DFT results

| formula | space group | case | observed | theory | remark | result |
|---|---|---|---|---|---|---|
| Au$_{3}$Cu$_{4}$In$_{2}$ | #12 | on the lattice of Au3Ag4In2 | - | PBEsol | - | mean distance to the nearest neighbour 2.832 Å; mean distance from the Cu site to its 12 nearest neighbours 2.918 Å |
| Li3LuAs2 | P-3m1 | - | - | vdW-DF-cx | doubtful: the gap is so narrow that the bands may be crossed or inverted | theoretical smallest direct gap 1.285 eV |
| OsO4 | I-42m | - | - | rSCAN | doubtful | hole mass (harmonic mean over directions) 5.511 m_e |
| TiCoNi$_{2}$ | #123 | - | - | mBEEF | - | volume 11 Å³/atom |
| ZrNbSe$_{3}$Te | #6 | - | - | HSE06 | - | density of states within about 0.4 eV of the Fermi level 0.411 states/eV per atom |
| Nb$_{3}$Co$_{4}$Ge$_{4}$ | #71 | - | - | PET-OMat-S (machine-learned potential) | without LO-TO splitting | top optical phonon 316 cm-1 |
| Mo$_{3}$SSe$_{5}$ | #8 | - | - | r²SCAN+D3(BJ) | - | volume 20 Å³/atom |
| TaRh | #11 | - | - | PET-OMat-S (machine-learned potential) | - | lowest optical phonon at the zone centre (negative if imaginary) 68.57 cm⁻¹ |
| SnCd4Se4Te | R3m | +1.6% biaxial strain in the (0001) plane | - | r2SCAN | - | strain normal to the (0001) plane -1.472 % |
| C4H5NO3 | P212121 | at 1 GPa | C4H5NO3 (P212121) at ambient pressure: volume 9.41 Å³/atom (133 K, diffraction) | rVV10 | - | volume 9 Å³/atom |
| Eu$_{2}$MgZnAl$_{6}$ | #21 | +3% biaxial strain in the (100) plane, other dimensions held | - | r2SCAN | doubtful | density of states within about 0.2 eV of the Fermi level 0.498 states/eV per atom |
| KCa$_{2}$BiO$_{5}$ | #71 | - | - | TASK | - | mean electron mass 0.82 m_e |
| LaLuAl$_{2}$O$_{6}$ | #164 | at 15 GPa | - | DD-RSH-CAM | - | theoretical smallest direct gap 7.281 eV |
| Ag$_{2}$CdSnSe$_{3}$Te | #8 | - | - | HSE06 | - | volume 30 Å³/atom |
| Sr$_{2}$Sc$_{2}$O$_{5}$ | #123 | -3% uniaxial strain along [100] | - | vdW-DF2 | - | energy relative to the unstrained cell 0.167 meV/atom; uniaxial stress, positive in tension -0.303 GPa |
| CuNiS2 | P63/mmc | - | - | PBEsol | - | density of states within about 0.2 eV of the Fermi level 0.610 states/eV per atom |
| TaIr$_{2}$Co | #38 | - | - | vdW-DF2 | - | density of states within about 0.2 eV of the Fermi level 0.591 states/eV per atom |
| ZnGeO3 | R-3 | - | - | PET-OMat-S (machine-learned potential) | - | volume 10 Å³/atom |
| Cd$_{3}$ZnS$_{3}$Te | #156 | -2% uniaxial strain along [11-20] | - | r2SCAN | - | energy relative to the unstrained cell 1.733 meV/atom; uniaxial stress, positive in tension -1.006 GPa |
| Y3Ru2Zn4 | C2/m | +1% biaxial strain in the (001) plane | - | PET-OMat-S (machine-learned potential) | - | volume 20 Å³/atom |
| Sc$_{5}$OsPd$_{4}$ | #123 | - | - | AM05 | - | energy of formation -0.8 eV/atom |
| In2Al2P3Sb | R3m | -1% biaxial strain in the (11-20) plane | - | r2SCAN | - | volume 25 Å³/atom |
| CoAg$_{2}$Cu$_{2}$ | #139 | - | - | r2SCAN | - | lowest optical phonon at the zone centre (negative if imaginary) 80.02 cm⁻¹ |
| Hf$_{2}$Cr$_{3}$Fe | #166 | - | - | optPBE-vdW | - | density of states within about 0.2 eV of the Fermi level 1.003 states/eV per atom; spin polarisation near the Fermi level 4.10 %; largest spin moment on one atom 0.462 μB |
| Ti$_{3}$MoCu$_{3}$ | #160 | at 1.5 GPa | - | PBEsol | - | volume 14 Å³/atom |
| TiReS$_{4}$ | #164 | at 4 GPa | - | rev-vdW-DF2 | - | volume 17 Å³/atom |
| RhAgPtAl$_{5}$ | #156 | - | - | r2SCAN | - | volume 16 Å³/atom |
| Sr$_{2}$NiO$_{2}$Br$_{2}$ | #139 | spins alternating (001) planes | - | r²SCAN+D3(BJ) | - | density of states within about 0.4 eV of the Fermi level 0.250 states/eV per atom; largest spin moment on one atom 1.096 μB |
| ZnAl4As4S | R3m | -3.6% biaxial strain in the (0001) plane, other dimensions held | - | LDA | - | mean electron mass 0.32 m_e |
| TiRu6Si5 | Cmmm | +0.5% uniaxial strain along [010] | - | PBEsol | - | density of states within about 0.4 eV of the Fermi level 0.202 states/eV per atom; energy relative to the unstrained cell 0.292 meV/atom; uniaxial stress, positive in tension 1.465 GPa |
| SiGe$_{3}$ | #156 | +3% biaxial strain in the (0001) plane, other dimensions held | - | SCAN | - | energy relative to the unstrained cell 23.68 meV/atom; mean in-plane stress, positive in tension 5.325 GPa |
| CsVCl$_{6}$ | #12 | - | - | SevenNet-0 (machine-learned potential) | - | shear modulus (Hill average) 2.10 GPa; Young's modulus (Hill average) 5.89 GPa; energy relative to the R-3m structure -5.76 meV/atom; Poisson's ratio (Hill average) 0.401; longitudinal speed of sound in a polycrystal 2.239 km/s; transverse speed of sound in a polycrystal 0.909 km/s |